First-principles data

Calculations on HgZnSTe (P3m1) with Stillinger-Weber (force field) yield a frequency of the lowest Γ-point optical mode (negative values denote imaginary frequencies) of 60.01 1/cm.
With LDA, we obtain for Sr2TiRuO6 (I4/m) a N(E) within ~0.2 eV of EF of 0.385 states/eV per atom, a spin polarization P close to the Fermi level of -26.52 % and a highest spin magnetic moment among all atomic sites of 1.141 μ_B.
Calculations on SnC (P3m1) with PET-OMat-S (machine-learned potential) yield a volume of 16.4 Å3/atom.
With PET-MAD-S 1.6+D3(BJ) (machine-learned potential), we obtain for WMo3S6Se2 (Pmm2) a bulk elastic modulus of 55 GPa.
Calculations on Sc5InN6 (C2/m) (+1.6% biaxial strain in the (001) plane) with PBE yield a hole effective mass (harmonic mean over directions) of 0.533 mₑ, a ΔE vs. the undeformed cell of 6.569 meV atom⁻¹ and a mean in-plane stress (negative in compression) of 5.536 GPa.
With PBE, we obtain for CdP2 (I4122) (+4.5% shear strain between [110] and [001]) a hole effective mass (harmonic mean over directions) of 0.546 mₑ.
Calculations on InGaAlSb3 (Cm) with PBEsol yield a frequency of the lowest Γ-point optical mode (negative values denote imaginary frequencies) of 45.03 1/cm.
With PET-OMat-S (machine-learned potential), we obtain for K4PtNi (R-3m) (-1% uniaxial strain along [1-100]) a volume of 38.3 Å3/atom.
With Tersoff (force field), we obtain for SiC7 (P-43m) (+1% biaxial strain in the (001) plane) a volume of 6.8 Å3/atom.
With LDA, we obtain for ZnSnO2 (I4mm) (remark: without LO-TO splitting) a highest Γ-point phonon frequency of 541 1/cm.
In the lab, unstrained BaTiO3 (P4mm) shows a highest zone-centre phonon of 519 cm⁻¹ (polycrystal, Raman). Calculations on tetragonal BaTiO3 (P4mm) (+3% biaxial strain in the (110) plane, other dimensions held) with PBE (remark: without LO-TO splitting) yield a highest Γ-point phonon frequency of 620 1/cm.
Calculations on BaPd2P2 (I4/mmm) (started as I4/mmm) with PBEsol yield a volume of 18.3 Å3/atom.